[r2SCAN meta-GGA] SrFe2Ga3 in Cmcm (remark: metallic, and in good metals electrons carry most of the heat): bulk over shear modulus = 1.61, longitudinal sound speed = 4.75 km/s, transverse sound speed = 2.76 km/s, mean sound speed = 3.07 km/s, Debye temperature = 347 K, minimum lattice thermal conductivity = 0.83 W/(m K)
[r2SCAN meta-GGA] tetragonal Ti4Ga5Al in P4/m (remark: metallic, and in good metals electrons carry most of the heat): bulk over shear modulus = 1.45, longitudinal sound speed = 6.15 km/s, transverse sound speed = 3.68 km/s, mean sound speed = 4.07 km/s, Debye temperature = 485 K, minimum lattice thermal conductivity = 1.2 W/(m K)
[r2SCAN meta-GGA] Pt9In2Al in P4/mmm (remark: metallic, and in good metals electrons carry most of the heat): bulk over shear modulus = 3.10, longitudinal sound speed = 4.28 km/s, transverse sound speed = 2.03 km/s, mean sound speed = 2.29 km/s, Debye temperature = 272 K, minimum lattice thermal conductivity = 0.74 W/(m K)
[r2SCAN meta-GGA] La3Al2O7 in I4/mmm (remark: metallic, and in good metals electrons carry most of the heat): bulk over shear modulus = 1.76, longitudinal sound speed = 7.02 km/s, transverse sound speed = 3.99 km/s, mean sound speed = 4.44 km/s, Debye temperature = 578 K, minimum lattice thermal conductivity = 1.6 W/(m K)
[r2SCAN meta-GGA] SrNH in Pnma: bulk over shear modulus = 1.63, longitudinal sound speed = 4.96 km/s, transverse sound speed = 2.88 km/s, mean sound speed = 3.20 km/s, Debye temperature = 396 K, minimum lattice thermal conductivity = 1.0 W/(m K)
[r²SCAN+U] orthorhombic CuMg14NiO16 in Pmmm: bulk over shear modulus = 1.35, longitudinal sound speed = 9.16 km/s, transverse sound speed = 5.59 km/s, mean sound speed = 6.18 km/s, Debye temperature = 875 K, minimum lattice thermal conductivity = 2.6 W/(m K)
[r²SCAN+rVV10] trigonal CuInSe2 in P3m1: bulk over shear modulus = 3.30, longitudinal sound speed = 3.83 km/s, transverse sound speed = 1.78 km/s, mean sound speed = 2.00 km/s, Debye temperature = 206 K, minimum lattice thermal conductivity = 0.49 W/(m K) [experiment: CuInSe2 (I-42d): longitudinal speed of sound = 4.143 km/s (polycrystal, 295 K, ultrasonic pulse-echo), mean speed of sound = 2.338 km/s; CuInSe2 (chalcopyrite, I-42d): Debye temperature = 218 K; CuInSe2 (diamond-like, I-42d): transverse speed of sound = 2.1 km/s (literature experiment)]
[r2SCAN meta-GGA] trigonal PdAu3In3Sn3 in P3m1 (remark: metallic, and in good metals electrons carry most of the heat): bulk over shear modulus = 3.36, longitudinal sound speed = 3.34 km/s, transverse sound speed = 1.54 km/s, mean sound speed = 1.74 km/s, Debye temperature = 182 K, minimum lattice thermal conductivity = 0.44 W/(m K)
[r²SCAN+rVV10] cubic GaBi3 in Pm-3m (remark: metallic, and in good metals electrons carry most of the heat): bulk over shear modulus = 5.69, longitudinal sound speed = 2.55 km/s, transverse sound speed = 0.96 km/s, mean sound speed = 1.09 km/s, Debye temperature = 106 K, minimum lattice thermal conductivity = 0.27 W/(m K)
[r2SCAN meta-GGA] triclinic Bi4Nb2O11 in P-1: bulk over shear modulus = 1.86, longitudinal sound speed = 4.08 km/s, transverse sound speed = 2.28 km/s, mean sound speed = 2.54 km/s, Debye temperature = 310 K, minimum lattice thermal conductivity = 0.81 W/(m K)
[r2SCAN meta-GGA] Ti8Si in I4/mmm (remark: metallic, and in good metals electrons carry most of the heat): bulk over shear modulus = 2.42, longitudinal sound speed = 6.39 km/s, transverse sound speed = 3.30 km/s, mean sound speed = 3.69 km/s, Debye temperature = 432 K, minimum lattice thermal conductivity = 1.1 W/(m K)
[r2SCAN meta-GGA] cubic V6NiSi in Pm-3 (remark: metallic, and in good metals electrons carry most of the heat): bulk over shear modulus = 2.05, longitudinal sound speed = 7.28 km/s, transverse sound speed = 3.95 km/s, mean sound speed = 4.41 km/s, Debye temperature = 563 K, minimum lattice thermal conductivity = 1.6 W/(m K)
[r²SCAN+rVV10] Sn2Se3S in Pmn21: bulk over shear modulus = 1.57, longitudinal sound speed = 3.32 km/s, transverse sound speed = 1.95 km/s, mean sound speed = 2.16 km/s, Debye temperature = 219 K, minimum lattice thermal conductivity = 0.46 W/(m K)
[r2SCAN meta-GGA] K2Mn3S4 in P2/c: bulk over shear modulus = 1.98, longitudinal sound speed = 4.10 km/s, transverse sound speed = 2.25 km/s, mean sound speed = 2.51 km/s, Debye temperature = 261 K, minimum lattice thermal conductivity = 0.58 W/(m K)
[r2SCAN meta-GGA] tetragonal TaNb5Rh2 in P-4m2 (remark: metallic, and in good metals electrons carry most of the heat): bulk over shear modulus = 2.21, longitudinal sound speed = 5.80 km/s, transverse sound speed = 3.08 km/s, mean sound speed = 3.45 km/s, Debye temperature = 399 K, minimum lattice thermal conductivity = 1.0 W/(m K)
[r2SCAN meta-GGA] tetragonal TmAu2 in I4/mmm (remark: metallic, and in good metals electrons carry most of the heat): bulk over shear modulus = 2.56, longitudinal sound speed = 3.39 km/s, transverse sound speed = 1.72 km/s, mean sound speed = 1.93 km/s, Debye temperature = 211 K, minimum lattice thermal conductivity = 0.52 W/(m K)
[r²SCAN+U] Cs4Fe2O5 in C2/c: bulk over shear modulus = 2.59, longitudinal sound speed = 3.33 km/s, transverse sound speed = 1.68 km/s, mean sound speed = 1.89 km/s, Debye temperature = 199 K, minimum lattice thermal conductivity = 0.47 W/(m K)
[r2SCAN meta-GGA] Zr4C2PS in P-6m2 (remark: metallic, and in good metals electrons carry most of the heat): bulk over shear modulus = 1.41, longitudinal sound speed = 7.55 km/s, transverse sound speed = 4.56 km/s, mean sound speed = 5.04 km/s, Debye temperature = 599 K, minimum lattice thermal conductivity = 1.5 W/(m K)
[r2SCAN meta-GGA] Zr3Ni8Cu in R3m (remark: metallic, and in good metals electrons carry most of the heat): bulk over shear modulus = 2.23, longitudinal sound speed = 5.89 km/s, transverse sound speed = 3.12 km/s, mean sound speed = 3.48 km/s, Debye temperature = 440 K, minimum lattice thermal conductivity = 1.2 W/(m K)
[r2SCAN meta-GGA] orthorhombic ScRhIrZn in Pmmm (remark: metallic, and in good metals electrons carry most of the heat): bulk over shear modulus = 2.48, longitudinal sound speed = 4.98 km/s, transverse sound speed = 2.55 km/s, mean sound speed = 2.86 km/s, Debye temperature = 346 K, minimum lattice thermal conductivity = 0.93 W/(m K)
[r2SCAN meta-GGA] CaRhIrSi2 in I-4m2 (remark: metallic, and in good metals electrons carry most of the heat): bulk over shear modulus = 1.53, longitudinal sound speed = 5.82 km/s, transverse sound speed = 3.44 km/s, mean sound speed = 3.81 km/s, Debye temperature = 445 K, minimum lattice thermal conductivity = 1.1 W/(m K)
[r2SCAN meta-GGA] hexagonal Fe6Ge2Si in P-62m (remark: metallic, and in good metals electrons carry most of the heat): bulk over shear modulus = 2.58, longitudinal sound speed = 5.86 km/s, transverse sound speed = 2.96 km/s, mean sound speed = 3.32 km/s, Debye temperature = 430 K, minimum lattice thermal conductivity = 1.2 W/(m K)
[r²SCAN+rVV10] 1T-ZrS2: bulk over shear modulus = 1.46, longitudinal sound speed = 4.37 km/s, transverse sound speed = 2.61 km/s, mean sound speed = 2.89 km/s, Debye temperature = 303 K, minimum lattice thermal conductivity = 0.66 W/(m K)
[r²SCAN+rVV10] monoclinic C10H6Cl4O2P2 in P21: bulk over shear modulus = 2.06, longitudinal sound speed = 3.20 km/s, transverse sound speed = 1.74 km/s, mean sound speed = 1.94 km/s, Debye temperature = 241 K, minimum lattice thermal conductivity = 0.65 W/(m K)
[r2SCAN meta-GGA] V6RuIr in Amm2 (remark: metallic, and in good metals electrons carry most of the heat): bulk over shear modulus = 2.32, longitudinal sound speed = 6.44 km/s, transverse sound speed = 3.37 km/s, mean sound speed = 3.77 km/s, Debye temperature = 474 K, minimum lattice thermal conductivity = 1.3 W/(m K)
[r2SCAN meta-GGA] D024 TiPt3 in P63/mmc (remark: metallic, and in good metals electrons carry most of the heat): bulk over shear modulus = 2.28, longitudinal sound speed = 4.85 km/s, transverse sound speed = 2.55 km/s, mean sound speed = 2.85 km/s, Debye temperature = 344 K, minimum lattice thermal conductivity = 0.91 W/(m K)
[r²SCAN+rVV10] monoclinic Li2Ba2ThS5 in C2/m: bulk over shear modulus = 1.75, longitudinal sound speed = 4.15 km/s, transverse sound speed = 2.36 km/s, mean sound speed = 2.62 km/s, Debye temperature = 268 K, minimum lattice thermal conductivity = 0.58 W/(m K)
[r2SCAN meta-GGA] LaNi4Al6 in P-6m2 (remark: metallic, and in good metals electrons carry most of the heat): bulk over shear modulus = 1.95, longitudinal sound speed = 6.28 km/s, transverse sound speed = 3.46 km/s, mean sound speed = 3.86 km/s, Debye temperature = 466 K, minimum lattice thermal conductivity = 1.2 W/(m K)
[r2SCAN meta-GGA] rhombohedral Zr2CuAl3 in R-3m (remark: metallic, and in good metals electrons carry most of the heat): bulk over shear modulus = 1.45, longitudinal sound speed = 6.68 km/s, transverse sound speed = 4.00 km/s, mean sound speed = 4.43 km/s, Debye temperature = 514 K, minimum lattice thermal conductivity = 1.2 W/(m K)
[r2SCAN meta-GGA] Mg3N2 in P63/mmc: bulk over shear modulus = 1.46, longitudinal sound speed = 9.12 km/s, transverse sound speed = 5.45 km/s, mean sound speed = 6.03 km/s, Debye temperature = 774 K, minimum lattice thermal conductivity = 2.1 W/(m K)
[r2SCAN meta-GGA] La2TeO5 in P21/c: bulk over shear modulus = 2.29, longitudinal sound speed = 4.99 km/s, transverse sound speed = 2.62 km/s, mean sound speed = 2.93 km/s, Debye temperature = 346 K, minimum lattice thermal conductivity = 0.90 W/(m K)
[r2SCAN meta-GGA] Zr3ZnGa3 in C2/m (remark: metallic, and in good metals electrons carry most of the heat): bulk over shear modulus = 1.57, longitudinal sound speed = 5.64 km/s, transverse sound speed = 3.31 km/s, mean sound speed = 3.67 km/s, Debye temperature = 414 K, minimum lattice thermal conductivity = 0.98 W/(m K)